Simulation summary

* ordered SnZr<sub>0.5</sub>Ti<sub>0.5</sub>O<sub>3</sub> (space group P4/mmm), with the lattice vectors of Pb<sub>2</sub>ZrTiO<sub>6</sub>: SevenNet-l3i5 (machine-learned potential) (remark: without LO-TO splitting) top optical phonon 740 cm-1
* AsSbSeTe<sub>2</sub>, two-dimensional (2D) nanosheet: PBEsol (remark: without LO-TO splitting) top optical phonon 202 cm-1
* Bi<sub>2</sub>S<sub>3</sub> (space group R-3m), (0001) biaxial strain, ε<sub>∥</sub> = +1.5%, ε<sub>⊥</sub> = 0: optB88-vdW (remark: without LO-TO splitting) top optical phonon 242 cm-1
* Fe<sub>4</sub>B<sub>3</sub> (space group C2/c): PET-OMat-S (machine-learned potential) (remark: without LO-TO splitting) top optical phonon 745 cm-1
* B20 CoSi (space group P213): SevenNet-0 (machine-learned potential) (remark: without LO-TO splitting) top optical phonon 420 cm-1; vs measured: highest zone-centre phonon 423.4 cm⁻¹ (B20 cubic, single crystal, 40 K, inelastic neutron scattering)
* MgScSe2I (space group I-4m2): LDA (remark: without LO-TO splitting) top optical phonon 313 cm-1
* L10 AgAu, ε_[100] = -3%, uniaxial: MACE-MPA-0 (machine-learned potential) (remark: without LO-TO splitting) top optical phonon 139 cm-1
* LuAl3O6 (space group R3): PBE (remark: without LO-TO splitting) top optical phonon 709 cm-1
* Pb<sub>3</sub>SeTe<sub>2</sub> (space group P-3m1): PET-OMAD-S (machine-learned potential) (remark: without LO-TO splitting) top optical phonon 116 cm-1
* TiO<sub>2</sub>, two-dimensional (2D) nanosheet: SevenNet-0 (machine-learned potential) (remark: without LO-TO splitting) top optical phonon 598 cm-1
* HP3-SiS<sub>2</sub>, (001) biaxial strain, ε<sub>∥</sub> = +1.5%, ε<sub>⊥</sub> = 0: PBE+D3(BJ) (remark: without LO-TO splitting) top optical phonon 543 cm-1; vs measured: unstrained SiS2 (bulk chain structure of edge-sharing tetrahedra, Ibam): highest zone-centre phonon 630 cm⁻¹ (Raman)
* AlInSe<sub>3</sub> (space group P6<sub>3</sub>/mmc): SevenNet-l3i5 (machine-learned potential) (remark: without LO-TO splitting) top optical phonon 327 cm-1
* IrRu<sub>2</sub>NbO<sub>8</sub> (space group Imm2): MACE-MPA-0 (machine-learned potential) (remark: without LO-TO splitting) top optical phonon 694 cm-1
* NiPd (space group P-6m2): PET-OMat-S (machine-learned potential) (remark: without LO-TO splitting) top optical phonon 245 cm-1
* Zr<sub>3</sub>Si<sub>3</sub>N<sub>8</sub> (space group R3): MACE-MPA-0 (machine-learned potential) (remark: without LO-TO splitting) top optical phonon 696 cm-1
* VNbN<sub>2</sub> (space group Pmma): MACE-MPA-0 (machine-learned potential) (remark: without LO-TO splitting) top optical phonon 662 cm-1